DFT results

## HPRuSr in P4/nmm
a learned potential, at 300 K with vibrations, on a structure that the potential relaxed and DFT didn't results
vibrationally corrected equilibrium volume at 300 K (machine learning interatomic potential): 17.08 Å^3/atom

## CsO7ScV2 in R3m
DFT (r2SCAN) results
volumetric mass density: 3.25 g/cm³
ΔE vs. competing phases: -14 meV atom⁻¹
atomization energy per atom: 5.97 eV atom⁻¹

## Ba2O6TeTl in Fm-3m
DFT (r2SCAN) results
volumetric mass density: 7.42 g/cm³
ΔE vs. competing phases: 19 meV atom⁻¹
atomization energy per atom: 4.52 eV atom⁻¹
DOS at E_F: 0.10 per eV per atom

## BiO4Pa in R-3m
hybrid DFT (HSE06) results
calculated bandgap: 4.27 eV

## Mg2NiPtSb2 in P-4m2
r2SCAN+rVV10 results
lowest intraband plasma frequency over all polarization directions: 4.91 eV
highest Drude plasma frequency along any direction: 5.60 eV
rms Fermi velocity: 7.42 10⁵ m/s
ρ_0λ: 13.4 10⁻¹⁶ Ω m²
ρ × λ (best axis): 12.5 10⁻¹⁶ Ω m²
resistivity–mean free path product along the least favorable axis: 15.6 10⁻¹⁶ Ω m²

## CaSb2 (calcium diantimonide) in P21/m
DFT (r2SCAN) results
width of the photon-energy range with indefinite permittivity: 0.00 eV
CIELAB chroma: 2
CIE 1976 lightness (L*): 79
a* (+ red, − green): -1
CIELAB yellow-blue coordinate b*: 2
minimum principal-axis plasma energy ħω_p,min: 1.10 eV

## CsF6LuRb2 in Pc
DFT (r2SCAN) results
volumetric mass density: 4.65 g/cm³
ΔE vs. competing phases: 4 meV atom⁻¹
atomization energy per atom: 4.73 eV atom⁻¹

## Ge2P in F-43m
DFT (PBEsol) results
direction-averaged CLTE (PBEsol, full QHA, T = 300 K): 6.3 ppm/°C
PBEsol thermal expansion mode cancellation ratio −α_neg/α_pos at 300 K: 10 %

## CoInO3 in R3c, without spin polarization
r2SCAN+U results
modulus of rigidity (G): 104 GPa
Young's modulus (Y): 265 GPa

## BiLiSe2 in R-3m, gap: HSE06, wavelength: 589, thickness: 500
r2SCAN with independent particles and HSE06's gap, at long wavelengths results
long-wavelength refractive index (IPA): 3.38
long-wavelength birefringence in the independent-particle approximation: 0.119

## BRh3Ru3Sn2 in P-62m
DFT (PBE) results
mean atomic volume: 14.7 Å^3/atom

## monoclinic BiLaOS2, start: r²SCAN
GW (G0W0@r2SCAN) results
calculated bandgap: 1.41 eV
experiment: BiLaOS2 (tetragonal layered, CeOBiS2 type, P4/nmm): band gap 1.0 eV (powder, diffuse reflectance)

## rock-salt CdS in Fm-3m
HSE06+D3 results
mean atomic volume: 19.4 Å^3/atom
experiment: CdS (F-43m): volume 24.81 Å³/atom (diffraction)

## NaBiS2 (sodium bismuth disulfide) in Fd-3m
G0W0@r2SCAN (with r2SCAN's spin-orbit coupling added) results
smallest direct bandgap in single-shot GW (G₀W₀) with spin–orbit effects: 2.20 eV
calculated difference between the direct and fundamental band gaps (G0W0+SOC): 0.29 eV

## Cs2BaO2 in P-3m1
r2SCAN+rVV10 results
calculated bandgap: 1.78 eV

## Y2SeS2 in Immm
DFT (r2SCAN) results
net magnetic moment μ: 0.00 μB per atom